{"formula": "LiAgIn2Se4", "sg": "I-4", "xc": "PET-OMAD-S (machine-learned potential)", "shear modulus (Hill average) [GPa]": 14.29, "Young's modulus (Hill average) [GPa]": 38.33, "elastic constant C11 [GPa]": 51.45, "elastic constant C12 [GPa]": 33.60, "elastic constant C13 [GPa]": 34.80, "elastic constant C33 [GPa]": 52.71}
{"formula": "B4NP3", "sg": "P-43m", "xc": "PBE+D3", "shear modulus (Hill average) [GPa]": 186.2, "Young's modulus (Hill average) [GPa]": 421.5, "elastic constant C11 [GPa]": 396.2, "elastic constant C12 [GPa]": 87.90, "elastic constant C44 [GPa]": 211.3}
{"formula": "AsC3Hf3Zr", "sg": "Pmmm", "xc": "MACE-MPA-0 (machine-learned potential)", "shear modulus (Hill average) [GPa]": 124.2, "Young's modulus (Hill average) [GPa]": 306.9, "Poisson's ratio (Hill average)": 0.235, "longitudinal speed of sound in a polycrystal [km/s]": 5.819, "transverse speed of sound in a polycrystal [km/s]": 3.424, "elastic Debye temperature [K]": 463.8}
{"formula": "Cu2GaO4Sc", "sg": "P-3m1", "xc": "GGA-PBEsol", "shear modulus (Hill average) [GPa]": 50.15, "Young's modulus (Hill average) [GPa]": 135.7, "elastic constant C11 [GPa]": 215.7, "elastic constant C12 [GPa]": 80.71, "elastic constant C13 [GPa]": 109.0}
{"formula": "C3Hf2Mo2N", "sg": "R3m", "xc": "PET-MAD-S 1.6 (machine-learned potential)", "shear modulus (Hill average) [GPa]": 127.3, "Young's modulus (Hill average) [GPa]": 328.8, "elastic constant C11 [GPa]": 440.3, "elastic constant C12 [GPa]": 180.1, "elastic constant C13 [GPa]": 185.1, "elastic constant C33 [GPa]": 391.2}
{"formula": "Sb3Ga4As7", "sg": "R3m", "xc": "PET-MAD-S 1.6 (machine-learned potential)", "remark": "doubtful: the cells may differ in a second way, such as a distortion that only some of them made, so their differences needn't come from the stated change", "shear modulus (Hill average) [GPa]": 31.39, "Young's modulus (Hill average) [GPa]": 77.64, "elastic constant C11 [GPa]": 107.1, "elastic constant C12 [GPa]": 31.70, "elastic constant C13 [GPa]": 29.05, "elastic constant C33 [GPa]": 62.93}
{"formula": "ordered BaTi0.5Zr0.5O3", "sg": "P4/mmm", "case": "at the lattice parameters of Ba2HfZrO6", "xc": "SevenNet-l3i5 (machine-learned potential)", "shear modulus (Hill average) [GPa]": 80.67, "Young's modulus (Hill average) [GPa]": 199.1, "elastic constant C11 [GPa]": 230.5, "elastic constant C12 [GPa]": 76.35, "elastic constant C13 [GPa]": 73.28, "elastic constant C33 [GPa]": 216.0}
{"formula": "L12 InPt3", "sg": "Pm-3m", "xc": "CHGNet 0.3.0 (machine-learned potential)", "shear modulus (Hill average) [GPa]": 19.58, "Young's modulus (Hill average) [GPa]": 56.73, "elastic constant C11 [GPa]": 197.9, "elastic constant C12 [GPa]": 177.4, "elastic constant C44 [GPa]": 30.06, "Poisson's ratio (Hill average)": 0.449}
{"formula": "In2Ga3N5", "sg": "R3m", "xc": "GGA-PBEsol", "shear modulus (Hill average) [GPa]": 73.73, "Young's modulus (Hill average) [GPa]": 191.7, "elastic constant C11 [GPa]": 274.3, "elastic constant C12 [GPa]": 102.4, "elastic constant C13 [GPa]": 88.10}
{"formula": "zincblende Si0.5Ge0.5", "xc": "GFN1-xTB (tight binding)", "shear modulus (Hill average) [GPa]": 39.20, "Young's modulus (Hill average) [GPa]": 100.4, "energy relative to the Imm2 structure [meV/atom]": 8.91}
{"formula": "Co3LaMn2", "sg": "P6/mmm", "xc": "MACE-MPA-0 (machine-learned potential)", "shear modulus (Hill average) [GPa]": 44.72, "Young's modulus (Hill average) [GPa]": 118.1, "elastic constant C11 [GPa]": 153.2, "elastic constant C12 [GPa]": 73.88, "elastic constant C13 [GPa]": 82.69, "elastic constant C33 [GPa]": 220.6}
{"formula": "AlGaNP", "sg": "P3m1", "xc": "PET-OMat-S (machine-learned potential)", "shear modulus (Hill average) [GPa]": 60.14, "Young's modulus (Hill average) [GPa]": 152.8, "elastic constant C11 [GPa]": 190.6, "elastic constant C12 [GPa]": 65.75, "elastic constant C13 [GPa]": 64.60, "elastic constant C33 [GPa]": 229.5}
{"formula": "YScSi2O7", "sg": "C2/c", "case": "C2 order with 33% unlike pairs", "xc": "MACE-MPA-0 (machine-learned potential)", "shear modulus (Hill average) [GPa]": 61.06, "Young's modulus (Hill average) [GPa]": 160.7, "highest zone-centre vibration of the computed cell [cm⁻¹]": 1059, "energy relative to the C2 order with 100% unlike pairs [meV/atom]": 19.67, "Poisson's ratio (Hill average)": 0.316, "longitudinal speed of sound in a polycrystal [km/s]": 7.944}
{"formula": "cubic perovskite CsF3Mn", "case": "at the lattice parameters of CsCdF3", "xc": "PET-OMat-S (machine-learned potential)", "shear modulus (Hill average) [GPa]": 20.34, "Young's modulus (Hill average) [GPa]": 50.67, "elastic constant C11 [GPa]": 51.01, "elastic constant C12 [GPa]": 24.31, "elastic constant C44 [GPa]": 26.97, "Poisson's ratio (Hill average)": 0.246}
{"formula": "InGaN2", "sg": "P3m1", "xc": "PET-MAD-S 1.6 (machine-learned potential)", "shear modulus (Hill average) [GPa]": 73.84, "Young's modulus (Hill average) [GPa]": 191.7, "elastic constant C11 [GPa]": 257.1, "elastic constant C12 [GPa]": 111.8, "elastic constant C13 [GPa]": 93.51, "elastic constant C33 [GPa]": 316.8}
{"formula": "Ba2O6SbYb", "sg": "Fm-3m", "xc": "MACE-MPA-0+D3(BJ) (machine-learned potential)", "shear modulus (Hill average) [GPa]": 54.50, "Young's modulus (Hill average) [GPa]": 138.1, "elastic constant C11 [GPa]": 199.2, "elastic constant C12 [GPa]": 48.60, "elastic constant C44 [GPa]": 43.80, "Poisson's ratio (Hill average)": 0.267}
{"formula": "O2Si", "sg": "P42/mnm", "case": "at the lattice parameters of GeO2", "xc": "SevenNet-0 (machine-learned potential)", "shear modulus (Hill average) [GPa]": 91.24, "Young's modulus (Hill average) [GPa]": 202.7, "elastic constant C11 [GPa]": 170.4, "elastic constant C12 [GPa]": -34.62, "elastic constant C13 [GPa]": 102.4, "elastic constant C33 [GPa]": 327.3, "measured": "unstrained O2Si (amorphous, glass): shear modulus = 31 GPa; unstrained O2Si (amorphous, silica glass): Young's modulus = 69 GPa (fibre)"}
{"formula": "Al2Ga2GeO8", "sg": "Cm", "xc": "SevenNet-l3i5 (machine-learned potential)", "shear modulus (Hill average) [GPa]": 80.76, "Young's modulus (Hill average) [GPa]": 207.2, "Poisson's ratio (Hill average)": 0.283, "longitudinal speed of sound in a polycrystal [km/s]": 7.557, "transverse speed of sound in a polycrystal [km/s]": 4.158, "elastic Debye temperature [K]": 624.7}
{"formula": "AsIn", "sg": "Pa-3", "xc": "r²SCAN", "shear modulus (Hill average) [GPa]": 31.05, "Young's modulus (Hill average) [GPa]": 78.67, "elastic constant C11 [GPa]": 97.04, "elastic constant C12 [GPa]": 35.82, "elastic constant C44 [GPa]": 31.35, "Poisson's ratio (Hill average)": 0.267, "measured": "AsIn (F-43m): shear modulus = 28 GPa, Young's modulus = 74 GPa, Poisson's ratio = 0.282 (isotropic average of measured elastic constants)"}
{"formula": "ordered InP0.5As0.25Sb0.25", "sg": "P-4m2", "xc": "GGA-PBEsol", "shear modulus (Hill average) [GPa]": 26.00, "Young's modulus (Hill average) [GPa]": 67.58, "elastic constant C11 [GPa]": 95.41, "elastic constant C12 [GPa]": 29.34, "elastic constant C13 [GPa]": 44.38, "elastic constant C33 [GPa]": 79.55}
{"formula": "Co9Ta2W", "sg": "P-3m1", "xc": "SevenNet-l3i5 (machine-learned potential)", "shear modulus (Hill average) [GPa]": 104.2, "Young's modulus (Hill average) [GPa]": 276.9, "elastic constant C11 [GPa]": 424.8, "elastic constant C12 [GPa]": 201.1, "elastic constant C13 [GPa]": 185.0, "elastic constant C33 [GPa]": 438.1}
{"formula": "normal spinel Al2NiO4", "xc": "PET-OMat-S (machine-learned potential)", "shear modulus (Hill average) [GPa]": 75.71, "Young's modulus (Hill average) [GPa]": 200.0, "elastic constant C11 [GPa]": 246.4, "elastic constant C12 [GPa]": 156.2, "elastic constant C44 [GPa]": 107.2}
{"formula": "ordered MoS1.75Se0.25", "sg": "P3m1", "xc": "SevenNet-l3i5+D3(BJ) (machine-learned potential)", "shear modulus (Hill average) [GPa]": 25.79, "Young's modulus (Hill average) [GPa]": 67.79, "elastic constant C11 [GPa]": 189.2, "elastic constant C12 [GPa]": 82.46, "elastic constant C13 [GPa]": 15.90, "elastic constant C33 [GPa]": 59.39}
{"formula": "BiInPt2", "sg": "Pmn21", "xc": "PET-OMAD-S (machine-learned potential)", "remark": "doubtful: it relaxed to a cell whose proportions differ from the given one's by over 8%", "shear modulus (Hill average) [GPa]": 22.21, "Young's modulus (Hill average) [GPa]": 62.67}
{"formula": "ordered Mg0.5Zn0.5O", "sg": "R3m", "xc": "MACE-MPA-0 (machine-learned potential)", "shear modulus (Hill average) [GPa]": 45.44, "Young's modulus (Hill average) [GPa]": 121.2, "elastic constant C11 [GPa]": 205.4, "elastic constant C12 [GPa]": 92.37, "elastic constant C13 [GPa]": 73.93, "elastic constant C33 [GPa]": 202.7}
{"formula": "diamond cubic Si", "sg": "Fd-3m", "xc": "optB86b-vdW", "shear modulus (Hill average) [GPa]": 61.99, "Young's modulus (Hill average) [GPa]": 151.6, "elastic constant C11 [GPa]": 154.0, "elastic constant C12 [GPa]": 59.65, "elastic constant C44 [GPa]": 74.45, "measured": "shear modulus = 64 GPa (300 K), Young's modulus = 161 GPa (polycrystal, approximate value), C11 = 165.78 GPa (single crystal, 298 K), C12 = 64 GPa (cubic, single crystal, 298 K), C44 = 80 GPa (single crystal, 300 K)"}
{"formula": "BaGeMg", "sg": "F-43m", "xc": "GGA-PBEsol", "shear modulus (Hill average) [GPa]": 8.63, "Young's modulus (Hill average) [GPa]": 23.88, "elastic constant C11 [GPa]": 73.25, "elastic constant C12 [GPa]": 14.42, "elastic constant C44 [GPa]": 2.53, "Poisson's ratio (Hill average)": 0.383}
{"formula": "C2MoSi", "sg": "P3m1", "case": "P3m1 chemical order, 38% hetero-pairs", "xc": "PET-MAD-S 1.6 (machine-learned potential)", "shear modulus (Hill average) [GPa]": 92.20, "Young's modulus (Hill average) [GPa]": 241.8, "elastic constant C11 [GPa]": 354.7, "elastic constant C12 [GPa]": 127.6, "elastic constant C13 [GPa]": 130.4, "elastic constant C33 [GPa]": 448.4}
{"formula": "YScN2", "sg": "I41/amd", "xc": "GGA-PBEsol", "shear modulus (Hill average) [GPa]": 137.3, "Young's modulus (Hill average) [GPa]": 331.1, "elastic constant C11 [GPa]": 369.2, "elastic constant C12 [GPa]": 89.74, "elastic constant C13 [GPa]": 95.28, "elastic constant C33 [GPa]": 390.1}
{"formula": "TiSiO4", "sg": "F-43m", "case": "on the lattice of ZrSiO4", "xc": "GGA-PBEsol", "shear modulus (Hill average) [GPa]": 32.92, "Young's modulus (Hill average) [GPa]": 84.71, "elastic constant C11 [GPa]": 98.66, "elastic constant C12 [GPa]": 49.84, "elastic constant C44 [GPa]": 40.23}
{"formula": "CdHgTe2", "sg": "P3m1", "xc": "PW91", "shear modulus (Hill average) [GPa]": 10.61, "Young's modulus (Hill average) [GPa]": 29.01, "elastic constant C11 [GPa]": 53.22, "elastic constant C12 [GPa]": 31.09, "elastic constant C13 [GPa]": 25.11, "elastic constant C33 [GPa]": 59.49}
{"formula": "inverse perovskite Ba3PbO", "sg": "Pm-3m", "xc": "GGA-PBEsol", "shear modulus (Hill average) [GPa]": 27.17, "Young's modulus (Hill average) [GPa]": 66.30, "elastic constant C11 [GPa]": 74.78, "elastic constant C12 [GPa]": 21.78, "elastic constant C44 [GPa]": 27.63, "Poisson's ratio (Hill average)": 0.220}